Calculated properties

orthorhombic Sn₂Hg₃K₂S₈ (Aea2, no. 41); MS2; mean atomic volume 28.4 A^3/atom; vs observed: volume 27.20 Å³/atom (293 K, diffraction)
rock-salt CaSe, r2SCAN+rVV10 optimized structure; G0W0@PBE; calculated bandgap energy 3.80 eV; vs observed: band gap 3.85 eV
tetragonal Sn₂ZnSr₂OS₆ (P-42₁m, no. 113); PBE+D3; unit cell dimension a 9.644 angstrom; lattice parameter c 6.311 angstrom; vs observed: a = 9.664, c = 6.33 Å (tetragonal)
triclinic Al₃SrLiN₄ (P-1, no. 2); AM05; ΔE_f -1.13 eV per atom
orthorhombic CuCa₂O₃ (Immm, no. 71); r2SCANh; mean atomic volume 12.4 A^3/atom; vs observed: volume 12.56 Å³/atom (diffraction)
defect chalcopyrite Ga₂ZnSe₄, single point on the r2SCAN geometry; CAM-B3LYP; calculated direct band gap 4.98 eV; vs observed: band gap 2.2 eV (defect chalcopyrite, 298 K, approximate)
lacunar spinel Nb₄GaS₈; vdW-DF3-opt2; ΔE_f -1.12 eV per atom
CdI2-type CoBr₂; HSE06+D3 (remark: D3 may have made this false); high-frequency dielectric constant 4.14
α-Cs₃Sb₂Cl₉ (P321, no. 150), r2SCAN+rVV10 optimized structure; G0W0@PBE; calculated direct band gap 3.82 eV; vs observed: Cs3Sb2Cl9 (orthorhombic beta phase, Pnma): optical gap 2.86 eV (UV-vis absorption)
rock-salt RbCl (Fm-3m, no. 225); BLYP; unit cell dimension a 6.810 angstrom; vs observed: a = 6.58 Å
orthorhombic K₂SO₄; r2SCAN, harmonic; highest zone-centre mode frequency (LO/TO splitting included) 1189 cm-1
cubic NaClO₃ (P2₁3, no. 198), at the r2SCAN+D4 geometry; DFT-r2SCAN; high-frequency dielectric constant 2.34; vs observed: electronic permittivity 2.26 (square of refractive index, labelled sodium D line)
Ba2SmInSe5 (Cmc21), on the r2SCAN+rVV10 structure; r2SCANh (remark: 4f levels left out); calculated direct band gap 2.06 eV
B2 AlNi (Pm-3m, no. 221); HSEsol; K_0 182 GPa; vs observed: bulk modulus 166 GPa
perovskite KZnF3 (Pm-3m), on the r2SCAN structure; r2SCAN with independent particles and r2SCAN's gap, at 589 nm; refractive index 1.53; birefringence Δn 0.000; vs observed: refractive index 1.53 (at 589 nm)
alpha-quartz GeO₂; HSEsol; unit cell dimension a 4.997 angstrom; lattice parameter c 5.641 angstrom; vs observed: a = 4.987, c = 5.652 Å (α-quartz type, 299 K)
calcite-type FeBO₃ (R-3c, no. 167); RPBE; local spin moment on Fe 3.79 Bohr magnetons; vs observed: ordered moment 4.7 μB (for Fe, at 77 K)
face-centered cubic Al; RPBE; mean atomic volume 16.8 A^3/atom; vs observed: volume 16.41 Å³/atom (diffraction)
AlTa₄C₃ MAX phase; optB86b-vdW; mean atomic volume 12.8 A^3/atom; vs observed: volume 12.64 Å³/atom (293 K, diffraction)
PbSiO3 (P2/c); DFT-HSE06; unit cell dimension a 11.360 angstrom; cell parameter along the b axis 7.112 angstrom; lattice parameter c 13.124 angstrom; β angle 119.88 degrees; vs observed: a = 11.195, b = 7.037 Å (single crystal, single-crystal X-ray diffraction, on the paper's own axes)
orthorhombic Bi₂Sr₂O₅ (Pnma, no. 62); optB88-vdW; mean atomic volume 19.1 A^3/atom
cubic perovskite MnKF₃ (Pm-3m, no. 221); PBE0; unit cell dimension a 4.208 angstrom; vs observed: a = 4.185 Å (235 K, high-resolution time-of-flight neutron powder diffraction)
orthorhombic Ba₄B₁₁O₂₀F (Cmc2₁, no. 36); DFT-r2SCAN; ΔE_f -2.90 eV per atom
cubic PbMg₂ (Fm-3m, no. 225), single point on the r2SCAN geometry; CAM-B3LYP; calculated direct band gap 2.73 eV